GGA-PBE gives hexagonal close-packed iridium a volume of 15 Å³ per atom. Measurements on Ir (Fm-3m) find a volume of 14.15 Å³/atom (diffraction).
GGA-PBEsol predicts that MnNiTe2 in P-3m1 has a volume of 19 Å³ per atom.
GGA-PBE gives α-zirconium in P63/mmc, #194 (+1% biaxial strain in the (10-10) plane) a volume of 24 Å³ per atom. In experiments on unstrained Zr (P63/mmc), the volume is 23.28 Å³/atom (diffraction).
PET-OMat-S (machine-learned potential) gives alpha-quartz SiO2 in P3221 (-0.8% biaxial strain in the (0001) plane) a volume of 13 Å³ per atom. In experiments on unstrained SiO2 (P3221), the volume is 13.03 Å³/atom (diffraction).